r2SCAN predicts that LiAg4H5 in I4/m has a density of 6.781 g/cm³, a mean distance to the nearest neighbour of 1.902 Å, a lattice constant a of 7.791 Å, a lattice constant c of 3.578 Å and a mean distance from the H site to its first shell of neighbours of 2.031 Å.

r2SCAN predicts that BeZnSnPbAs4 in I-4, no. 82 has a highest zone-centre vibration of the computed cell of 505.6 cm⁻¹ and an energy of mixing from BeZnSn2As4 and BeZnPb2As4 in the I-4 structure of -2.457 meV/atom.

rev-vdW-DF2 predicts that W2Al intermetallic in I4/mmm, no. 139 has a lowest optical phonon at the zone centre (negative if imaginary) of 144.9 cm⁻¹.

PBEsol predicts that Zn3Cd intermetallic in R-3m, no. 166 (keeping the Zn3In lattice) has a resistivity times mean free path, ρλ (along c) of 8.676 10⁻¹⁶ Ω m².

HSE06 predicts that NdCoSi3 (neodymium cobalt silicide) in I4mm, no. 107 has a volume of 15.9 Å³ per atom.

r2SCAN predicts that CuIn2PSe2 in I-4m2 has a volume of 25.0 Å³ per atom.

PET-OMat-S (machine-learned potential) gives Ta5Rh intermetallic in P4/mmm, no. 123 (+2% (001) biaxial strain, out-of-plane dimension fixed) a lowest optical phonon at the zone centre (negative if imaginary) of 59.67 cm⁻¹.

vdW-DF2 predicts that MgZn3Se2Te2 in P3m1 (-1.2% biaxial strain in the (0001) plane) has a lowest optical phonon at the zone centre (negative if imaginary) of 34.70 cm⁻¹.

LDA predicts that SiC in Cmmm (at 8 GPa) has a volume of 13.2 Å³ per atom. In the lab, SiC (24-layer polytype, R3m) at ambient pressure shows a volume of 10.37 Å³/atom (diffraction).

HSE06 gives marcasite CoS2 a magnetic moment of 0.33 μB per atom. Measurements on CoS2 (pyrite, Pa-3) find a saturation moment per atom of 0.283 μB.

SG4 gives AgZn2GaTe4 (silver zinc gallium telluride) in I-42m, no. 121 a lowest optical phonon at the zone centre (negative if imaginary) of 37.78 cm⁻¹.

r2SCAN predicts that SnSi3 (tin silicide) in R-3m, no. 166 (-3% equibiaxial strain in (0001)) (remark: without LO-TO splitting) has a highest zone-center phonon of 493 cm⁻¹.

r2SCAN+SOC predicts that CrPdNi4 in F-43m (remark: not the ground state) has a magnetic moment of 1.05 μB per atom.

r2SCAN gives Sc3InN4 (scandium indium nitride) in Pmmm, no. 47 a lowest optical phonon at the zone centre (negative if imaginary) of 129.9 cm⁻¹.

LDA predicts that V2MoO8 in Cmm2 (-1% biaxial strain in the (001) plane) (remark: doubtful: it relaxed to a cell whose proportions differ from the given one's by over 8%) has a volume of 12.2 Å³ per atom. Measurements on unstrained V2MoO8 (Cmm2) find a volume of 13.18 Å³/atom (diffraction).

HISS+SOC gives Cs2PbClI3Br2 in Fmm2 a calculated band gap of 0.45 eV.

PBEsol gives Cd7SeTe6 in R3m a bulk modulus of 42 GPa.

HSE06 predicts that Mg2HgZn3Te6 in P3m1 has an electron effective mass of 0.11 electron masses.

r2SCAN predicts that Co2ZnGe2 in P-3m1 has a volume of 13.2 Å³ per atom.

HSE06 gives CuSc2O (copper scandium oxide) in R3m, no. 160 (+3% equibiaxial strain in (0001)) a volume of 15.3 Å³ per atom.

HSE06 predicts that MgCdSeTe in R3m, no. 160 has a calculated band gap of 1.80 eV.

SevenNet-0 (machine-learned potential) gives Co5In in P-62m a shear modulus (Hill average) of 40.89 GPa, a Young's modulus (Hill average) of 109.5 GPa, an elastic constant C11 of 128.4 GPa, an elastic constant C12 of 74.45 GPa, an elastic constant C13 of 108.9 GPa and an elastic constant C33 of 280.7 GPa.

r2SCAN predicts that MnIr7 intermetallic in Fm-3m, no. 225 (remark: not the ground state) has a volume of 14.1 Å³ per atom.

AM05 predicts that K2PbI4 (potassium lead iodide) in C2/m, no. 12 has a volume of 44.3 Å³ per atom.

HSE06 predicts that CdHg2In3Sb3S3 in Cm has a volume of 31.4 Å³ per atom.

PET-OMat-S (machine-learned potential) predicts that BaCuAl2 intermetallic in R-3m, no. 166 has a bulk modulus of 44 GPa.

r2SCAN+SOC predicts that L12 Fe3Ge has a density of states within about 0.2 eV of the Fermi level of 0.384 states/eV per atom, a largest spin moment on one atom of 2.710 μB and a largest orbital moment on one atom, in size of 0.051 μB. Experimentally, it has an ordered moment of 2.2 μB (for Fe, by magnetisation measurements).

PBEsol gives CsAuCdTe2 (cesium gold cadmium telluride) in Cmme, no. 67 a formation energy of -0.54 eV per atom.

r2SCAN gives NiPtF6 (nickel platinum fluoride) in R-3, no. 148 (+0.75% equibiaxial strain in (10-10)) a volume of 12.0 Å³ per atom. Measurements on unstrained NiPtF6 (R-3) find a volume of 12.00 Å³/atom (diffraction).

B3LYP+SOC gives CdIn2GeSbAs3 in Cm (+1.5% uniaxial strain along [010], other dimensions held) (remark: doubtful) a calculated band gap of 0.36 eV.

r2SCAN gives Mg2YAu2 intermetallic in I4/mmm, no. 139 a calculated band gap of 0.00 eV.

HSE12s gives CdZnS2 in I-42d (on the lattice of MgZnS2) a calculated band gap of 2.92 eV.